Calculated properties

CdGa4MgO8 (F-43m) (under uniaxial strain of +2% in the [110] direction) was studied in MACE-MPA-0 (machine-learned potential), where its cell volume per atom equals 11.4 Å3/atom.
HfN6Ta3Zr2 (Pmm2) was studied in r²SCAN (remark: doubtful: it includes the strain energy of another functional's geometry), where its formation energy from the elements equals -1.45 eV/atom.
Co4GeSi3 (R3) was studied in DFT-LDA, where its cell volume per atom equals 10.7 Å3/atom.
Cu2O6SiZr (R3) was studied in GGA-PBEsol (remark: doubtful), where its net magnetization equals 0.20 Bohr magnetons per atom.
Within DFT-LDA, MgCdZn6O8 (Cm) (+0.5% biaxial strain in the (001) plane) is found to have an effective mass of electrons of 0.16 m_e.
VNiSi (F-43m) was studied in PET-OMat-S (machine-learned potential), where its bulk elastic modulus equals 158 GPa.
Within GGA-PBEsol, a 2D slab of Br2Pb is found to have a mean 2D Young's modulus of 14.27 N/m.
AlGa2N3 (P6_3mc) was studied in PBE+D3(BJ), where its effective mass of electrons equals 0.22 m_e.
Al2B3N4Sb (Cm) (at p = 4.5 GPa) was studied in rev-vdW-DF2, where its theoretical density equals 3.904 g/cm3, its average nearest-neighbor distance equals 1.600 angstrom and its average of the 2 shortest interatomic distances from the Sb site equals 2.464 angstrom.
Within r2SCAN+D4, a 2D slab of GaInSe2 (remark: doubtful) is found to have a valence band maximum below the vacuum level of 6.30 eV.
Cs2MnS2 (Ibam) (under uniaxial strain of +2% in the [001] direction) was studied in GGA-PBE, where its maximum first-shell bond length around sulfur equals 2.462 angstrom and its mean ε_trans equals -0.588 %.
Within GGA-PBEsol, HgMg4S3Se2 (R3m) is found to have a cell volume per atom of 24.5 Å3/atom.
Within GGA-PBE, hexagonal close-packed Ru (-0.8% (10-10) biaxial strain) is found to have a calculated E_gap of 0.00 eV. When unstrained Ru (P63/mmc) is measured, the band gap is 0 eV (a metal, no gap).
Within r2SCAN+D3(BJ), Ga2In2SSe3 (P3m1) (+2% (0001) biaxial strain) is found to have an ε_zz (z normal to the (0001) plane) of -1.493 %.
A 2D slab of Al6S2Se3Te (cell parameters taken from Ga6TeSe3S2) was studied in HSE06@PBE, where its calculated E_gap equals 2.71 eV.
GaHf5Sn3 (P6_3/mcm) (under uniaxial strain of -1.5% in the [1-100] direction) was studied in MACE-MPA-0 (machine-learned potential), where its cell volume per atom equals 20.6 Å3/atom.